Computed values

DFT (PBEsol) run on Pt2Ge [P63/mmc], at 1.5 GPa finished: lattice constant a = 4.193 Å, c-axis length = 5.959 Å, density ρ = 16.94 g/cc, mean nearest-neighbour distance = 2.561 Å, minimum first-shell distance around Ge = 2.421 Å, first-shell Ge bond distance (max.) = 2.421 Å
DFT (PBE) run on Hf₃TiN₄ [I4/mmm], +2.4% biaxial strain in the (001) plane, other dimensions held finished: mean nearest-neighbour distance = 2.237 Å, minimum first-shell distance around N = 2.236 Å, first-shell N bond distance (max.) = 2.295 Å
DFT-LDA run on ZrNBr, sheet finished: EA = 5.0 eV
GW (G0W0@PBEsol) run on rhombohedral yttrium oxyfluoride finished: computed band gap Eg = 7.2 eV; vs experiment: band gap 7.2 eV (powder)
PBE+D3(BJ) run on In₃TeSeS [Cm] finished: bulk modulus K = 23 GPa
SevenNet-0 (machine-learned potential) run on Cd2Hg2SeTe3 [Pm] finished: lowest zone-center optical phonon frequency (negative if imaginary) = 12.40 1/cm
DFT (PBEsol) run on Hf₃Nb₃C₂N₄ [Cm] finished: volume per atom = 11 Å3/atom
HSE06 hybrid DFT run on zinc-blende GaP [F-43m] finished: computed band gap Eg = 2.3 eV; vs experiment: band gap 2.24 eV (300 K)
PET-OMat-S (machine-learned potential) run on WZrN₂ [Pmma] (remark: without LO-TO splitting) finished: highest Γ-point phonon frequency = 544 1/cm
DFT (PBEsol) run on Re₆InGeC₂ [P4/mmm] finished: density ρ = 16.15 g/cc, mean nearest-neighbour distance = 2.206 Å, lattice constant a = 4.087 Å, c-axis length = 8.178 Å, average distance from the In site to its 12 nearest neighbors = 2.931 Å
revTPSS run on PdNi [R3̄m] finished: average DOS within approximately ±0.2 eV of the Fermi level = 1.303 states/eV per atom, average Fermi velocity = 3.154 10⁵ m/s, DOS spin polarization near EF = -73.40 %, largest on-site spin moment = 0.808 Bohr magnetons
PET-OMat-S (machine-learned potential) run on TaNiSi [F4̄3m] finished: Hill shear modulus = 65.13 GPa, E_VRH = 175.9 GPa, elastic stiffness c11 = 277.8 GPa, elastic stiffness c12 = 155.6 GPa, elastic stiffness c44 = 67.97 GPa, ν (Hill average) = 0.351
MACE-MPA-0 (machine-learned potential) run on CoPt3Si4 [I4mm] finished: formation enthalpy = -0.5 eV atom⁻¹
MS2 run on B₃As₂Sb [P3m1], -2.4% uniaxial strain along [0001], other dimensions held finished: computed lowest direct band-gap energy E_dir = 1.909 eV
r²SCAN+D3(BJ) run on berndtite (tin disulfide) [P3̄m1], -2.4% biaxial strain in the (0001) plane finished: energy relative to the unstrained structure = 14.64 meV per atom, mean biaxial stress (tension positive) = -4.351 GPa
DFT (PBE) run on TaNb₃Bi₄ [Pmm2] finished: lattice constant a = 3.840 Å, unit-cell parameter b = 3.856 Å, c-axis length = 12.57 Å, density ρ = 11.55 g/cc, mean nearest-neighbour distance = 2.888 Å, minimum first-shell distance around Bi = 2.884 Å